{"compound": "HfSiC2", "space_group": "P3m1", "method": "MACE-MPA-0 (machine-learned potential)", "formation energy per atom [eV per atom]": -0.03}
{"compound": "fcc silver", "method": "DFT-PBE", "density of states within about 0.2 eV of the Fermi energy [states/eV per atom]": 0.274, "average v_F [10⁵ m/s]": 13.93}
{"compound": "YLiSi", "space_group": "P-62m", "method": "PET-OMat-S (machine-learned potential)", "formation energy per atom [eV per atom]": -0.62}
{"compound": "SrInSn", "space_group": "P63/mmc", "method": "DFT-PBEsol", "formation energy per atom [eV per atom]": -0.55}
{"compound": "PdFe", "space_group": "P-3m1", "method": "DFT-PBEsol", "calculated bandgap energy [eV]": 0.00}
{"compound": "ordered Ge0.5Si0.5O2", "space_group": "Cmmm", "method": "DFT-r2SCAN", "longest Si bond length in the first coordination shell [Å]": 1.795}
{"compound": "wurtzite indium arsenide", "method": "PW91", "V/N [Å3/atom]": 29.6, "measured": "InAs (F-43m): volume 27.79 Å³/atom (diffraction)"}
{"compound": "La2YAl3O9", "space_group": "P4/mmm", "method": "DFT-PBE", "average electron effective mass [m0]": 0.56}
{"compound": "Pd", "space_group": "Fm-3m", "method": "DFT-PBEsol", "calculated density [g/cm³]": 12.15, "average nearest-neighbour interatomic distance [Å]": 2.740, "unit cell dimension a [Å]": 3.875, "average distance from the Pd site to its 12 nearest neighbors [Å]": 2.740, "measured": "density 12.02 g/cm³ (cubic, 293 K), a = 3.89 Å (cubic)"}
{"compound": "ordered MgCl1.5Br0.5", "space_group": "P-6m2", "method": "DFT-PBEsol", "V/N [Å3/atom]": 26.4}
{"compound": "AuZn2SbO4", "space_group": "P2/m", "method": "MACE-MPA-0 (machine-learned potential)", "remark": "without LO-TO splitting", "highest optical phonon frequency at Γ [cm^-1]": 451}
{"compound": "Ni2InSb", "space_group": "Immm", "method": "DFT-PBEsol", "density of states within about 0.2 eV of the Fermi energy [states/eV per atom]": 0.560, "average v_F [10⁵ m/s]": 4.777}
{"compound": "WPdGe", "space_group": "P-62m", "method": "DFT (LDA)", "density of states within about 0.2 eV of the Fermi energy [states/eV per atom]": 0.715}
{"compound": "ordered K0.5Na0.5Cl", "space_group": "P-3m1", "system": "(0001) in-plane biaxial strain of +1.5%", "method": "DFT-PBE", "static k value": 6.7}
{"compound": "BaNi2PAs", "space_group": "P4mm", "system": "↑↓↑↓ spin stacking of (001) planes", "method": "TPSS", "remark": "doubtful: it includes the strain energy of another functional's geometry", "total energy minus that of the run with ferromagnetic starting moments [meV per Ni atom]": -2.17}
{"compound": "zinc-blende Si0.5Ge0.5", "space_group": "F-43m", "method": "DFT (LDA)", "remark": "without LO-TO splitting", "highest optical phonon frequency at Γ [cm^-1]": 415, "measured": "Si0.5Ge0.5 (diamond-type random alloy, Fd-3m): highest zone-centre phonon 490 cm⁻¹ (film, 300 K, Raman scattering)"}
{"compound": "TaRuIrCo", "space_group": "Pmmm", "method": "DFT-PBEsol", "V/N [Å3/atom]": 13.6}
{"compound": "Ni3AgCu2Sn2", "space_group": "Pmm2", "system": "(001) in-plane biaxial strain of +2.4%", "method": "PET-OMat-S (machine-learned potential)", "V/N [Å3/atom]": 14.6}
{"compound": "Pd5In3", "space_group": "Pbam", "method": "WC", "density of states within about 0.4 eV of the Fermi energy [states/eV per atom]": 0.347}
{"compound": "boron arsenide", "space_group": "P63/mmc", "system": "+3% [11-20] uniaxial strain", "method": "rev-vdW-DF2", "remark": "without LO-TO splitting", "highest optical phonon frequency at Γ [cm^-1]": 797, "measured": "unstrained BAs (zinc blende, F-43m): highest zone-centre phonon 698 cm⁻¹ (single crystal, 294 K, Raman spectroscopy)"}
{"compound": "In4GaAlP6", "space_group": "Cm", "method": "DFT-r2SCAN", "remark": "doubtful: it includes the strain energy of another functional's geometry", "formation energy per atom [eV per atom]": -0.45}
{"compound": "Ag3Cu3Sn2", "space_group": "Pmm2", "method": "DFT (LDA)", "lowest zone-centre optic mode frequency (negative when imaginary) [cm^-1]": 57.82}
{"compound": "Li2MgSb2O7", "space_group": "I4/mmm", "system": "at 9 gigapascals", "method": "DFT-PBE", "remark": "doubtful", "average electron effective mass [m0]": 0.41}
{"compound": "B3 aluminum antimonide", "method": "PET-OMAD-S (machine-learned potential)", "V/N [Å3/atom]": 29.2, "measured": "volume 28.86 Å³/atom (diffraction)"}